1. ordered PbSe$_{0.5}$Te$_{0.5}$ (R$\bar{3}$m), at 2 GPa: PBEsol lattice constant a 4.376 Å, lattice constant c 21.40 Å, density 8.715 g/cm³, mean distance to the nearest neighbour 3.060 Å, shortest distance from Pb to its first shell of neighbours 3.025 Å, longest distance from Pb to its first shell of neighbours 3.163 Å
2. W4Se5Te3 (P3m1), -1.5% biaxial strain in the (0001) plane: PBE+D3(BJ) volume 21 Å³ per atom
3. PbMnI4 (#166), +0.5% biaxial strain in the (0001) plane: LDA+U net magnetic moment 0.8 μB per atom
4. Fe$_2$MnPd$_3$Ni$_2$ (Pmmm): MACE-MPA-0 (machine-learned potential) (remark: not the ground state) volume 13 Å³ per atom
5. AlCu (P-1): PBE formation energy -0.2 eV per atom [measured: AlCu (C2/m): formation enthalpy -9.8 kcal/mol (298 K)]
6. GeSc$_2$S$_2$Te$_2$ (R3m): vdW-DF-cx calculated band gap 0.4 eV
7. PbSrZr2O6 (P4/mmm): PBE (remark: doubtful) mean electron effective mass 0.81 electron masses
8. CdI2-type HfS$_2$, +1% biaxial strain in the (0001) plane: PET-OMat-S+D3(BJ) (machine-learned potential) (remark: without LO-TO splitting) highest zone-center phonon frequency 333 cm⁻¹ [measured: unstrained HfS2 (P-3m1): highest zone-centre phonon 336 cm⁻¹ (single crystal, Raman scattering)]
9. Li$_3$In (Fm$\bar{3}$m): MACE-MPA-0 (machine-learned potential) longitudinal speed of sound in a polycrystal 3.847 km/s, transverse speed of sound in a polycrystal 2.294 km/s, elastic Debye temperature 284.4 K
10. hexagonal CdSe: PBE shear modulus (Hill average) 14.71 GPa, Young's modulus (Hill average) 39.79 GPa, elastic constant C11 65.70 GPa, elastic constant C12 37.51 GPa, elastic constant C13 31.16 GPa [measured: shear modulus 15.29 GPa (polycrystal, 295 K, from pulse-echo speeds of sound), Young's modulus 42.17 GPa (polycrystal, 295 K, from pulse-echo speeds of sound), C11 74 GPa (hexagonal, class 6mm), C12 45.2 GPa (single crystal, 298 K), C13 39.3 GPa (at room temperature, on a single crystal)]
11. LiIr6P4 (P-6m2): PBE formation energy -0.5 eV per atom
12. LiAlTe$_2$ (R3m): PBE+D3(BJ) lowest optical phonon at the zone centre (negative if imaginary) 42.83 cm⁻¹
13. ordered Hf$_{0.5}$Ti$_{0.5}$Ge (P2$_1$/m): PBEsol volume 17 Å³ per atom
14. ordered Hf$_{0.5}$Zr$_{0.5}$O$_2$ (I4$_1$/a): r²SCAN mean electron effective mass 0.90 electron masses
15. B$_3$Al$_2$Sb$_5$ (I$\bar{4}$m2): r2SCAN0 calculated smallest direct gap 1.429 eV
16. MgZn$_2$O$_3$ (Cmc2$_1$), +3% shear strain between [010] and [100]: RPBE mean electron effective mass 0.25 electron masses
17. CoNi$_4$Si$_{10}$ (R$\bar{3}$m): PBE volume 13 Å³ per atom
18. LiLaMo$_2$O$_8$ (I$\bar{4}$): mBJ mean electron effective mass 2.60 electron masses
19. AlB$_4$N$_3$As$_2$ (Cm), at 3 GPa: r2SCAN+D3(BJ) longest distance from B to its first shell of neighbours 1.511 Å, change in volume -7.782 %
20. Ni$_2$AlFe (P4/mmm): PBEsol density of states within about 0.2 eV of the Fermi level 0.788 states/eV per atom, mean Fermi velocity 3.212 10⁵ m/s, spin polarisation near the Fermi level -51.49 %, largest spin moment on one atom 2.805 μB
21. AlB$_2$As$_3$ (Cmcm): LDA calculated smallest direct gap 0.633 eV
22. FeCoPtNi (Pm), -0.75% uniaxial strain along [100]: PBEsol volume 12 Å³ per atom
23. KCaZrTaO$_6$ (F$\bar{4}$3m): r²SCAN calculated smallest direct gap 3.280 eV
24. ordered Zr$_{0.25}$Ti$_{0.75}$O$_2$ (P2): PBE calculated smallest direct gap 2.656 eV
25. La$_2$Mn$_7$As$_4$ (Pmn2$_1$): PBE volume 17 Å³ per atom
26. BaAl$_2$HfO$_6$ (I$\bar{4}$2m): r²SCAN (remark: doubtful: it includes the strain energy of another functional's geometry) formation energy -3.2 eV per atom
27. RuO4 (C2/c), at 2 GPa: r2SCAN+rVV10 volume 13 Å³ per atom
28. cotunnite (PbCl$_2$) (Pnma), +0.8% uniaxial strain along [100]: r²SCAN calculated band gap 4.3 eV [measured: unstrained PbCl2 (orthorhombic, Pnma): band gap 4.88 eV (298 K)]
29. Pb$_3$STe$_2$ (Cmcm): optB86b-vdW (remark: doubtful: it includes the strain energy of another functional's geometry) energy relative to the I4/mmm order -3.313 meV/atom
30. Mo$_5$Cr$_2$ (Fmmm), +1% biaxial strain in the (001) plane: PBEsol longest distance from Cr to its first shell of neighbours 3.103 Å, strain normal to the (001) plane -0.970 %
31. ordered GaP$_{0.5}$As$_{0.5}$ (Cm), +4.5% biaxial strain in the (001) plane: PBE longest distance from As to its first shell of neighbours 2.558 Å, strain normal to the (001) plane -2.846 %
32. Ga4Al2N5P (P3m1): MACE-MPA-0 (machine-learned potential) bulk modulus 129 GPa